Calculated properties

According to r2SCAN+rVV10, a sheet of rhombohedral Sb2Se3 in R-3m (1 layer) has a computed VBM–CBM gap of 0.8 eV. In experiments on bulk Sb2Se3 (orthorhombic, Pnma), the band gap is 1.2 eV (0 K, approximate).
At the PBE level, a (10-10) film of GaAl (parent-cubic {211} orientation, thickness of about 8 Å, with replacement of the outermost aluminum by indium) shows a computed VBM–CBM gap of 0.0 eV.
At the LDA level, HfPt$_2$SSe$_5$ in No. 8 (remark: doubtful: the gap is so narrow that the bands may be crossed or inverted) shows a computed VBM–CBM gap of 0.1 eV.
At the HSE06@PBE level, Ba2CaHf2ZrO9 in Amm2 shows a computed VBM–CBM gap of 5.3 eV.
At the MS2 level, the (100) surface of stishovite (SiO2) in P42/mnm (6.4 Å film) shows a computed VBM–CBM gap of 5.0 eV. When bulk SiO2 (P42/mnm) is measured, the optical gap is 8.75 eV (single crystal, 290 K, optical absorption threshold).
At the HSE06@PBE level, In2Ga2MgCdO8 in Cm shows a computed VBM–CBM gap of 2.9 eV.
At the PBEsol level, Mn$_3$CoB$_4$ in No. 6 shows a computed VBM–CBM gap of 0.0 eV.
According to HSE06@PBE, Hf$_3$ZrO$_8$ in No. 121 has a computed VBM–CBM gap of 6.4 eV.
According to r2SCAN, a (001) slab of GeSiO$_4$ in No. 14 (4.7 Å thick film) has a computed VBM–CBM gap of 4.8 eV.
At the BLYP level, zinc blende tantalum carbide shows a computed VBM–CBM gap of 0.0 eV.
According to PBE, the (100) surface of Ge2Si in Pmn21 (4.0 Å film, hydrogen-capped) has a computed VBM–CBM gap of 2.1 eV.
According to revPBE, a sheet of GeSb$_2$Se$_4$ in No. 160 (thickness of 2 layers) has a computed VBM–CBM gap of 0.0 eV.